1. MnCoNi2 (space group Pmmm), -0.75% uniaxial strain along [010]: PET-OMat-S (machine-learned potential) mean atomic volume 11.4 Å³ per atom
2. orthorhombic K<sub>5</sub>MnO<sub>4</sub> (space group Pmn2<sub>1</sub>, no. 31): PBE+U mean atomic volume 19.8 Å³ per atom
3. cubic MgAl<sub>2</sub>S<sub>4</sub> (space group Fd-3m, no. 227): DFT-PBE mean atomic volume 19.2 Å³ per atom [measured: MgAl2S4 (Pnma): volume 19.10 Å³/atom (diffraction)]
4. rhombohedral Fe<sub>2</sub>S<sub>3</sub> (space group R-3c, no. 167): CHGNet 0.3.0 (machine-learned potential) mean atomic volume 13.9 Å³ per atom
5. MgAg (space group Pm-3m): rev-vdW-DF2 mean atomic volume 18.0 Å³ per atom [measured: volume 17.64 Å³/atom (diffraction)]
6. cuprite Cu<sub>2</sub>O, -1% uniaxial strain along [110]: MACE-MPA-0 (machine-learned potential) mean atomic volume 13.2 Å³ per atom [measured: unstrained Cu2O (Pn-3m): volume 12.97 Å³/atom (diffraction)]
7. Cu2CdSiSe4 (space group I-4): MACE-MPA-0 (machine-learned potential) mean atomic volume 23.4 Å³ per atom
8. monoclinic TiNb<sub>5</sub>C<sub>3</sub>N<sub>3</sub> (space group Cm, no. 8), -2.4% biaxial strain in the (010) plane: DFT-PBE mean atomic volume 10.6 Å³ per atom
9. rhombohedral ordered Ge<sub>0.7</sub>Si<sub>0.3</sub> (space group R3m, no. 160), +0.5% biaxial strain in the (11-20) plane: GFN1-xTB (tight binding) mean atomic volume 23.8 Å³ per atom
10. tetragonal SrTiO<sub>3</sub> (space group P4/mbm, no. 127), +1.6% biaxial strain in the (110) plane: rigid-ion Morse (force field) mean atomic volume 12.3 Å³ per atom [measured: unstrained SrTiO3 (Pm-3m): volume 11.91 Å³/atom (diffraction)]
11. Mg3Zn2CdTe6 (space group P31m): r²SCAN+D4 mean atomic volume 31.8 Å³ per atom
12. tetragonal HgFe<sub>2</sub>O<sub>4</sub> (space group I4<sub>1</sub>/amd, no. 141): PBE+U mean atomic volume 12.6 Å³ per atom
13. monoclinic NbPt<sub>2</sub>S<sub>6</sub> (space group C2/m, no. 12): vdW-DF-cx mean atomic volume 18.9 Å³ per atom
14. Ba3B2N4 (space group P212121): PET-OMat-S (machine-learned potential) mean atomic volume 19.8 Å³ per atom [measured: volume 19.25 Å³/atom (diffraction)]
15. tetragonal Zr<sub>2</sub>Ta<sub>3</sub>N<sub>5</sub> (space group I4/mmm, no. 139): PET-OMat-S (machine-learned potential) mean atomic volume 11.3 Å³ per atom
16. trigonal Rb<sub>2</sub>CuSbCl<sub>6</sub> (space group P-3m1, no. 164): DFT-PBEsol mean atomic volume 27.0 Å³ per atom